Task: estimate the MACE-MPA-0 (machine-learned potential) result for 2H-gallium(III) antimonide.
Answer: bulk modulus B 50 GPa
In experiments on GaSb (F-43m), the bulk modulus is 57 GPa.

Q: What does GGA-PBE give for germanium(IV) oxide [C2/c, No. 15] (biaxially strained by +0.8% in the (001) plane)?
A: The average volume per atom is 16.8 Å³/atom.
Experiment gives unstrained GeO2 (P42/mnm) a volume of 9.23 Å³/atom (diffraction).

Task: estimate the LDA result for silver metagermanate [Cmc21, No. 36] (remark: doubtful).
Answer: DOS within ~0.4 eV of EF 0.072 states/eV per atom

Q: What does PET-OMat-S (machine-learned potential) give for PtAgW2 [Pmm2, No. 25]?
A: The arithmetic mean of the Voigt and Reuss shear moduli is 56.57 GPa, the aggregate Young's modulus Y (VRH) is 157.3 GPa, the isotropic Poisson ratio (VRH) is 0.391, the aggregate compressional wave velocity VP is 4.255 km s⁻¹, the isotropic aggregate VS is 1.802 km s⁻¹ and the Debye temperature derived from elastic moduli is 240.8 K.

Task: estimate the PBE+U result for melilite-type V2CoK2O7.
Answer: total magnetic moment per atom 0.25 μB/atom

Task: estimate the optB88-vdW result for SrIr2 [Fd-3m] (-3.6% uniaxial strain along [111]) (remark: doubtful: the average over energy may be far from the value at the Fermi level itself, and can even change the other way).
Answer: DOS within ~0.2 eV of EF 1.018 states/eV per atom

Q: What does GGA-PBE give for AlInTi6C2 [P4/mmm, No. 123] (+6.75% shear, axes [001] and [100])?
A: The DOS within ~0.2 eV of EF is 0.690 states/eV per atom, the energy relative to the unstrained structure is 17.86 meV per atom and the shearing stress is 5.526 GPa.

Q: What does LDA give for rock-salt CaO [Fm-3m] (remark: without LO-TO splitting)?
A: The highest Γ-point phonon frequency is 294 1/cm.
As measured, it has a highest zone-centre phonon of 311 cm⁻¹.

Task: estimate the MACE-MPA-0 (machine-learned potential) result for Ag2Ni3Sn2 [Cm] (remark: without LO-TO splitting).
Answer: highest Γ-point phonon frequency 215 1/cm

Q: What does PET-OMat-S (machine-learned potential) give for MoNbN2 [P-6, No. 174]?
A: The ΔHf is -0.70 eV/atom.

Q: What does vdW-DF-C09 give for CdCl2-type NiCl2 [R-3m] (-1% biaxial strain in the (0001) plane)?
A: The total magnetic moment per atom is 0.67 μB/atom.

Q: What does revPBE give for MnCdO2 [R-3m, No. 166] (+2.25% biaxial (0001) strain at constant perpendicular cell length) (remark: not the ground state)?
A: The total magnetic moment per atom is 1.24 μB/atom.